At the GGA-PBE level, Ge2 Hf3 Rh3 Si1 (space group P6̄) shows a volume of 16.4 Å³/atom. At the PET-MAD-S 1.6 (machine-learned potential) level, Al3 Ga2 Sb5 (space group Imm2) shows a volume of 29.3 Å³/atom. According to CHGNet 0.3.0 (machine-learned potential), Al1 As2 Ga2 Sb1 (space group Imm2) has a volume of 25.6 Å³/atom. At the DFT-LDA level, Ge2TeS (space group Pm) shows a volume of 23.3 Å³/atom. According to GGA-PBE, SnSiO4 (space group C2) has a volume of 18.3 Å³/atom. According to GGA-PBE, LiNbO3-type lithium tantalate has a volume of 10.9 Å³/atom. When it is measured, the volume is 10.57 Å³/atom (293 K, diffraction). At the r2SCAN+rVV10 level, S1 Se1 Sn1 (space group P2/m) shows a volume of 24.8 Å³/atom. At the GGA-PBE level, Ag1 Li4 Na3 Se4 (space group P4̄3m) shows a volume of 22.1 Å³/atom.